formula	symmetry	system	theory	remark	result	experiment
orthorhombic AsGaInP	Pmm2	(001) plane strained biaxially by -1.5%	DFT-LDA	-	strain energy per atom 3.620 meV/atom; avg. in-plane stress (+ = tension) -1.668 GPa	-
rhombohedral Cl7Ga4	R-3m	-	DFT (PBEsol)	-	average volume per atom 25.8 Å³ per atom	-
trigonal F2Mg	P3121	-	GW (G0W0@PBE)	-	computed E_gap 11.23 eV	F2Mg (P42/mnm): band gap = 12.4 eV (reflectance)
orthorhombic Ga4HfTa	Pmmm	-	PET-OMat-S (machine-learned potential)	without LO-TO splitting	ω_max(Γ) 242 cm-1	-
Zr2RuNiSi2	R-3m	-	PET-OMat-S (machine-learned potential)	-	lowest zone-center optical phonon frequency (negative if imaginary) 119.0 cm-1	-
cubic Si	Ia-3	-	GFN1-xTB (tight binding)	-	average volume per atom 20.2 Å³ per atom	volume = 18.26 Å³/atom (diffraction)
tetragonal InLaMgO4	I4mm	-	DFT (r2SCAN)	-	computed E_gap 2.08 eV	-
Ni4B3	C2/c	+2% biaxial strain in the (100) plane, other dimensions held	vdW-DF-C09	-	electronic DOS in a window of about ±0.4 eV centered on the Fermi energy 0.448 states/eV per atom; strain energy per atom 10.76 meV/atom; avg. in-plane stress (+ = tension) 9.473 GPa	-